| crystal | symmetry | case | method | remark | result | measured |
|---|---|---|---|---|---|---|
| LiCl | #186 | -2.4% biaxial strain in the (0001) plane, other dimensions held | DFT (PBEsol) | without LO-TO splitting | maximum zone-center phonon frequency (no LO-TO splitting) 409 1/cm | LiCl (Fm-3m): highest zone-centre phonon = 201 cm⁻¹ (film, far-infrared transmission) |
| RbScTiO4 | #107 | - | BLYP | - | volume per atom 16.1 Å³/atom | - |
| CaFCl | P4/nmm | -0.75% biaxial strain in the (001) plane | DFT-LDA | - | lattice parameter along the a axis 3.752 angstrom; cell length c 6.695 angstrom; ρ_calc 3.332 g/cc; average nearest-neighbor distance ⟨d_NN⟩ 2.481 angstrom; shortest center-to-vertex distance in the F coordination polyhedron 2.291 angstrom; maximum first-shell F–neighbour separation r_max 2.291 angstrom | unstrained CaFCl (rorisite, P4/nmm): a = 3.89, c = 6.81 Å |
| Hf3SnO8 | #115 | at 6 GPa | revPBE | - | calculated band gap 2.91 eV | - |
| Sc4YN5 | #166 | - | DFT (PBE) | doubtful: it includes the strain energy of another functional's geometry | ΔE_f -1.84 eV atom⁻¹ | - |
| NiPdSi2 | #4 | at 12 GPa | DFT (PBE) | - | D(E_F) 0.232 states/eV per atom | - |
| ZrTaWN3 | #156 | at 20 GPa | DFT (PBE) | - | volume per atom 10.3 Å³/atom | - |
| M-YTaO4 | #15 | - | DFT (PBEsol) | - | calculated E_g^dir 4.174 eV | optical gap = 5.0 eV (single crystal, absorption edge from Tauc plots of polarized transmittance) |
| MgZnHgTe3 | Imm2 | -1% biaxial strain in the (001) plane | SCAN | - | average electron effective mass 0.08 m₀ | - |
| AgSbPCl | #38 | at 3 GPa | PBE+D3(BJ) | - | volume per atom 20.3 Å³/atom | - |
| RuCu2Al | Fm-3m | - | PET-OMat-S (machine-learned potential) | - | volume per atom 13.0 Å³/atom | - |
| CdZn3S3Se | #6 | +0.5% biaxial strain in the (001) plane | DFT (PBEsol) | - | low-frequency dielectric constant 9.5 | - |
| TaV3O8 | #65 | - | CHGNet 0.3.0 (machine-learned potential) | - | volume per atom 10.9 Å³/atom | - |
| TiCoNiSi6 | P3m1 | +1% uniaxial strain along [1-100] | DFT (PBE) | doubtful: the average over energy may be far from the value at the Fermi level itself, and can even change the other way | D(E) averaged from about 0.2 eV below to about 0.2 eV above E_F 0.255 states/eV per atom | - |
| MoO2 | #225 | on the lattice of RhO2 | DFT (PBEsol) | - | maximum local spin moment 1.773 μB | - |
| CdZnP2S6 | C2 | +2% biaxial strain in the (001) plane, other dimensions held | HSE06@PBE | - | calculated E_g^dir 3.278 eV | - |